Computed values

crystal; space group; case; method; remark; result; measured
α-WSnO4; -; +1% (001) biaxial strain; PBEsol; without LO-TO splitting; top zone-centre optical mode 950 cm⁻¹; unstrained WSnO4 (Pnna): highest zone-centre phonon = 778 cm⁻¹ (powder, micro-Raman spectroscopy)
HfMo3Se2Te6; P3m1; -; BEEF-vdW; -; formation energy per atom -0.42 eV per atom; -